DFT results

AgCuSc$_{2}$S$_{4}$ [I-42m, #121] | DFT (PBEsol) (remark: without LO-TO splitting) | highest phonon wavenumber at q = 0 (without LO–TO splitting): 348 1/cm
silica [Ibam, #72] | r²SCAN+D4 | V/N: 13 Å³ per atom; vs experimental value: SiO2 (P3121): volume 12.62 Å³/atom (diffraction)
CsLuS$_{2}$O$_{8}$ [P-3m1, #164] | HSE06 hybrid DFT | V/N: 18 Å³ per atom
W$_{2}$NbAl [P4$_{2}$/mmc, #131] | DFT (PBEsol) | V/N: 16 Å³ per atom